{"formula": "monoclinic CuSe₂O₅", "sg": "C2/c", "xc": "rev-vdW-DF2", "remark": "not the ground state", "largest spin moment on one atom [μB]": 0.570, "lab value": "ordered moment = 0.52 μB (for Cu, at 6 K, by neutron diffraction, on a single crystal)"}
{"formula": "triclinic Rb₄VO₄", "sg": "P1̄", "xc": "r2SCAN", "largest spin moment on one atom [μB]": 0.890}